DFT results

DFT (LDA) run on orthorhombic Cu3 Ru3 W2 [#38] finished: density of states within about 0.2 eV of the Fermi energy = 0.665 states/eV per atom
DFT (LDA) run on rhombohedral Mg3 Ti2 [#166], in the Mg3Hf2 lattice finished: density of states within about 0.2 eV of the Fermi energy = 0.856 states/eV per atom
TASK run on AlTe [R3m] finished: calculated minimum direct energy gap = 3.222 eV
BLYP run on tetragonal B3 N4 Sc1 [#115] (remark: doubtful: it includes the strain energy of another functional's geometry) finished: formation energy = -1.03 eV per atom
DFT-PBEsol run on orthorhombic Hg1 S1 Si1 [#31] finished: unit cell dimension a = 3.277 Å, lattice parameter b = 7.336 Å, c lattice constant = 5.104 Å, mass density = 7.057 g/cm³, avg. NN distance rNN = 2.511 Å
DFT-PBEsol run on orthorhombic Co1 N2 Ti4 Zn1 [#38], +1.2% (010) biaxial strain finished: unit cell dimension a = 4.192 Å, lattice parameter b = 2.905 Å, c lattice constant = 15.68 Å, mass density = 5.978 g/cm³, avg. NN distance rNN = 2.155 Å, minimum first-shell distance around Ti = 2.018 Å
PET-MAD-S 1.6 (machine-learned potential) run on cubic ordered Cs0.75Rb0.25Au [#221] (remark: without LO-TO splitting) finished: highest-frequency Γ mode without LO–TO splitting = 66 cm^-1
DFT-PBEsol run on Y8Ru2CoNi [P422] finished: formation energy = -0.22 eV per atom
WC run on rhombohedral Bi1 Er2 Te1 [#166], in the Y2BiTe lattice finished: density of states within about 0.2 eV of the Fermi energy = 9.012 states/eV per atom, Fermi velocity averaged over the Fermi surface = 0.198 10⁵ m/s, spin polarisation in the vicinity of the Fermi level = -98.59 %, maximum site-projected spin moment = 2.437 μB
SG4 run on SrNiSeO6 [P312], at 4 GPa (remark: doubtful) finished: average ε∞ = 5.848, long-wavelength index of refraction (isotropic average) = 2.418
DFT-r2SCAN run on trigonal C6 Si2 V1 W3 [#156] finished: average volume per atom = 11.8 Å^3/atom
DFT-PBEsol run on MgPb2Fe2S5 [R3m] finished: net spin moment = 0.79 μB per atom
DFT-r2SCAN run on rhombohedral Au1 Sb1 Sn2 [#166], +1% (0001) biaxial strain finished: lowest optical phonon frequency at Γ (imaginary shown as negative) = 69.55 cm^-1
DFT-HSE06 run on tetragonal Ag3 Sc1 Y2 [#123], in the Y2ScCu3 lattice finished: density of states within about 0.2 eV of the Fermi energy = 0.493 states/eV per atom
DFT-HSE06 run on Rh3ZnGa2 [P4/mmm] finished: density of states within about 0.2 eV of the Fermi energy = 0.170 states/eV per atom, G_VRH = 97.09 GPa, Young's modulus (Voigt–Reuss–Hill average) = 251.5 GPa, second-order elastic constant C11 = 326.2 GPa, second-order elastic constant C12 = 151.7 GPa, second-order elastic constant C13 = 142.4 GPa
DFT-r2SCAN run on rhombohedral B1 N4 P1 Si1 [#146] (remark: without LO-TO splitting) finished: highest-frequency Γ mode without LO–TO splitting = 1392 cm^-1
DFT-PBEsol run on Cs2Li4BiSb [Pmm2] finished: incompressibility = 16 GPa
DFT (LDA) run on cubic Ca1 Na1 P1 [#216] (remark: doubtful) finished: directionally averaged hole effective mass (harmonic mean) = 3.434 mₑ
DFT-PBEsol run on SrPdP [I41md], -1.5% uniaxial strain along [100], other dimensions held finished: lowest optical phonon frequency at Γ (imaginary shown as negative) = 104.5 cm^-1
AM05 run on orthorhombic Al1 As1 Ga2 Sb2 [#44] (remark: doubtful: it includes the strain energy of another functional's geometry) finished: formation energy = -0.19 eV per atom
PET-MAD-S 1.6+D3(BJ) (machine-learned potential) run on monoclinic oxygen [#12] (remark: without LO-TO splitting) finished: highest-frequency Γ mode without LO–TO splitting = 1491 cm^-1
DFT-PBEsol run on hexagonal Ag6 Al1 Mg1 [#187] finished: formation energy = -0.13 eV per atom
DFT-HSE06 run on rhombohedral cadmium hafnate [#148], +0.8% (10-10) biaxial strain finished: average volume per atom = 13.3 Å^3/atom
PET-MAD-S 1.6 (machine-learned potential) run on rhombohedral lanthanum aluminum oxide [#148] finished: average volume per atom = 12.4 Å^3/atom [experiment: LaAlO3 (Pm-3m): volume 11.11 Å³/atom (diffraction)]